| Crystal | Symmetry | Case | Functional | Remark | Result | lab value |
|---|---|---|---|---|---|---|
| ordered Ga0.25Al0.75P0.75Sb0.25 | Amm2 | - | PET-OMat-S (machine-learned potential) | - | lowest Γ-point phonon frequency excluding acoustic modes (imaginary reported as negative) 48.42 cm⁻¹ | - |
| InGa4P2Sb3 | R3m | - | DFT-r2SCAN | - | formation energy from the elements -0.27 eV atom⁻¹ | - |
| MoVS3Te | P3m1 | - | HSE06+D3(BJ) | - | formation energy from the elements -0.89 eV atom⁻¹ | - |
| WCu2Al | P4/mmm | - | DFT-r2SCAN | - | formation energy from the elements 0.05 eV atom⁻¹ | - |
| Ti3Sn | Pm-3m | - | PBEsol+DMFT | - | calculated bandgap energy 0.00 eV | - |
| Ta4Nb3V | P4/mmm | - | DFT-r2SCAN | - | formation energy from the elements 0.02 eV atom⁻¹ | - |
| AlSe | C2/m | - | HSE06+D3(BJ) | doubtful: it includes the strain energy of another functional's geometry | formation energy from the elements -0.72 eV atom⁻¹ | - |
| SbNS2F6 | C2/m | at 2 GPa | HSE06+D3(BJ) | - | calculated bandgap energy 3.38 eV | - |
| TaMo6 | R-3m | +2% biaxial strain in the (0001) plane | DFT (LDA) | - | electronic density of states near the Fermi level (within about 0.2 eV) 0.527 states/eV per atom; strain energy per atom 16.52 meV per atom; mean biaxial stress (tension positive) 8.354 GPa | - |
| CdI2-type SiS2 | P-3m1 | +1% uniaxial strain along [11-20], other dimensions held | optB88-vdW | - | lowest Γ-point phonon frequency excluding acoustic modes (imaginary reported as negative) 223.1 cm⁻¹ | - |
| CuSeO3 | P-1 | at 8 GPa | rVV10 | not the ground state | largest local spin magnetic moment μ_spin 0.588 μ_B | CuSeO3 (monoclinic, P21/c) at ambient pressure: ordered moment 0.73 μB (for Cu, 1.5 K, neutron diffraction) |
| ordered HgS0.6Se0.2Te0.2 | R3m | - | MS-PBEl | - | V/N 28.9 Å3/atom | - |
| Zn3HfTi2N6 | C2/m | - | LAK | doubtful: it includes the strain energy of another functional's geometry | formation energy from the elements -0.98 eV atom⁻¹ | - |
| La4NiPt3Si4 | C2 | at 1 GPa | DFT-r2SCAN | - | lowest Γ-point phonon frequency excluding acoustic modes (imaginary reported as negative) 66.17 cm⁻¹ | - |
| KTlSSe | I212121 | - | MACE-MPA-0 (machine-learned potential) | - | formation energy from the elements -0.62 eV atom⁻¹ | - |
| In5NSb4 | I-4 | - | DFT-r2SCAN | - | formation energy from the elements -0.12 eV atom⁻¹ | - |
| SrCa5P3At3 | Cm | at 6 GPa | DD-r2SCANH+SOC | - | calculated bandgap energy 2.36 eV | - |
| MgSc2HfO6 | R-3 | - | DFT (LDA) | - | Voigt–Reuss–Hill shear modulus 78.37 GPa; Hill-averaged Young's modulus 196.9 GPa; elastic tensor component C11 369.9 GPa; elastic tensor component C12 131.4 GPa; elastic tensor component C13 50.49 GPa | - |
| ordered Sc3Ta0.5Nb0.5O | Fm-3m | - | r2SCAN+rVV10 | - | formation energy from the elements -1.17 eV atom⁻¹ | - |
| CdInPSe | R3m | - | PBEsol+D3 | doubtful: it includes the strain energy of another functional's geometry | formation energy from the elements -0.38 eV atom⁻¹ | - |
| Zn2ZrTi | P4mm | - | PET-OMAD-S (machine-learned potential) | - | Voigt–Reuss–Hill shear modulus 46.35 GPa; Hill-averaged Young's modulus 120.4 GPa; elastic tensor component C11 140.9 GPa; elastic tensor component C12 63.26 GPa; elastic tensor component C13 87.10 GPa; elastic tensor component C33 144.4 GPa | - |
| MnNi5 | P-6m2 | - | DFT (LDA) | - | formation energy from the elements 0.02 eV atom⁻¹ | - |
| HfTe | P63mc | - | MS-PBEl | - | formation energy from the elements -0.19 eV atom⁻¹ | - |
| ordered HgSe0.5Te0.5 | P3m1 | - | BEEF-vdW | without LO-TO splitting | highest phonon wavenumber at q = 0 (without LO–TO splitting) 150 cm⁻¹ | - |